Simulation summary

HSE predicts that orthorhombic Cu$_{2}$MgO$_{3}$ in Cmmm has a density of states within about 0.2 eV of the Fermi energy of 0.281 states/eV per atom.
r²SCAN predicts that calcite-type iron(III) borate in R-3c (+1% uniaxial strain along [0001]) has a V/N of 9 Å³ per atom. As measured, unstrained FeBO3 (R-3c) has a volume of 8.95 Å³/atom (diffraction).
HSE gives rhombohedral MgSnPb$_{2}$Te$_{4}$ in R-3m a calculated E$_{g}$ (direct) of 0.941 eV.
r2SCAN+D3(BJ) predicts that rhombohedral PtHf$_{2}$Se$_{6}$ in R-3 has a unit-cell parameter a of 6.342 Å, a lattice parameter c of 18.72 Å, a calculated density of 7.838 g cm⁻³ and a mean nearest-neighbour distance of 2.577 Å.
TPSSh gives orthorhombic Hg$_{2}$CdMgSe$_{4}$ in Fmm2 a calculated band-gap energy of 1.0 eV.
RPA@r2SCAN predicts that tetragonal InV$_{2}$Hf in P4/mmm (remark: not the ground state; doubtful) has an E$_{f}$ of 0.1 eV atom⁻¹.
r²SCAN predicts that cubic AISe in Fd-3m has a total energy with respect to the R-3m-ordered phase of 1.592 meV atom⁻¹.
rMS-RPBEl gives cubic GaFeMn$_{6}$N$_{2}$ in Fm-3m a net magnetic moment μ of 1.2 Bohr magnetons per atom.